DFT results

With r2SCAN+rVV10, we obtain for CaMg2N2O8 (space group P-3) a volume per atom of 12 Å³ per atom.
Calculations on orthorhombic Hf3Ga5 (space group Pmmm, No. 47) with r²SCAN yield a volume per atom of 18 Å³ per atom.
Calculations on 2H-gallium phosphide with GGA-PBEsol yield a volume per atom of 20 Å³ per atom. Experiment gives GaP (F-43m) a volume of 20.24 Å³/atom (diffraction).
With HSE, we obtain for cubic mercury peroxide (space group Pa-3, No. 205) a volume per atom of 14 Å³ per atom. In the lab, HgO2 (Pbca) shows a volume of 14.62 Å³/atom (diffraction).
With rVV10, we obtain for hexagonal germanium monoxide (space group P6_3mc, No. 186) a volume per atom of 17 Å³ per atom.
Calculations on In2Al2PAs3 (space group P-4m2) (+2% biaxial strain in the (110) plane) with PET-MAD-S 1.6+D3(BJ) (machine-learned potential) yield a volume per atom of 25 Å³ per atom.
With HSE, we obtain for trigonal InGa5N6 (space group P3m1, No. 156) a volume per atom of 12 Å³ per atom.
Calculations on inverse perovskite Sc3InN (uniaxial strain ∥ [111]: -2%) with r2SCAN+D3(BJ) yield a volume per atom of 17 Å³ per atom. In experiments on unstrained Sc3InN (Pm-3m), the volume is 17.60 Å³/atom (diffraction).
With GGA-PBEsol, we obtain for tetragonal ZrTiSi (space group I4/mmm, No. 139) a volume per atom of 17 Å³ per atom.
With r²SCAN, we obtain for rhombohedral Tl3BiSe3 (space group R3m, No. 160) a volume per atom of 32 Å³ per atom.
Calculations on purple plague (AuAl2) (+2.4% biaxial strain parallel to (001)) with HSE yield a volume per atom of 18 Å³ per atom. As measured, unstrained AuAl2 (Fm-3m) has a volume of 18.00 Å³/atom (diffraction).
With GFN1-xTB (tight binding), we obtain for orthorhombic titanium diselenide (space group Pbcn, No. 60) (-0.8% biaxial strain parallel to (001)) (remark: doubtful: it relaxed to a cell whose proportions differ from the given one's by over 8%) a volume per atom of 20 Å³ per atom. When unstrained TiSe2 (P-3m1) is measured, the volume is 21.80 Å³/atom (diffraction).
Calculations on orthorhombic Ru3Zn (space group Pmmm, No. 47) with rev-vdW-DF2 yield a volume per atom of 14 Å³ per atom.
With HSE, we obtain for YRu2SiP (space group I4mm) a volume per atom of 16 Å³ per atom.
Calculations on Ba3As2 (space group P-3m1) with BEEF-vdW yield a volume per atom of 39 Å³ per atom.
With MACE-MPA-0+D3(BJ) (machine-learned potential), we obtain for In3Ga2P2Sb3 (space group R3m) a volume per atom of 29 Å³ per atom.
With SevenNet-l3i5 (machine-learned potential), we obtain for trigonal Eu2O2Se (space group P-3m1, No. 164) (uniaxial strain ∥ [11-20]: -3%) a volume per atom of 19 Å³ per atom.
Calculations on tetragonal HfMnAu4 (space group P4/mmm, No. 123) (at 8 GPa) with r²SCAN yield a volume per atom of 17 Å³ per atom.
With GGA-PBEsol, we obtain for orthorhombic Sr3ZnO4 (space group Cmmm, No. 65) a volume per atom of 15 Å³ per atom.
Calculations on orthorhombic Rh3Pd3Zn3In2Ga (space group Cmm2, No. 35) with HSE yield a volume per atom of 15 Å³ per atom.
With PET-OMAD-S (machine-learned potential), we obtain for tetragonal Ti2RuZn (space group P4/mmm, No. 123) (uniaxial strain ∥ [001]: -2%) a volume per atom of 14 Å³ per atom.
With GGA-PBEsol, we obtain for Mg4AuTl (space group I422) a volume per atom of 22 Å³ per atom.
With PET-OMat-S (machine-learned potential), we obtain for delta-NbNi3 (-0.8% biaxial strain parallel to (010)) a volume per atom of 12 Å³ per atom. As measured, unstrained NbNi3 (Pmmn) has a volume of 12.44 Å³/atom (diffraction).
Calculations on monoclinic Li4AgAu3S4 (space group C2/m, No. 12) with r²SCAN yield a volume per atom of 19 Å³ per atom.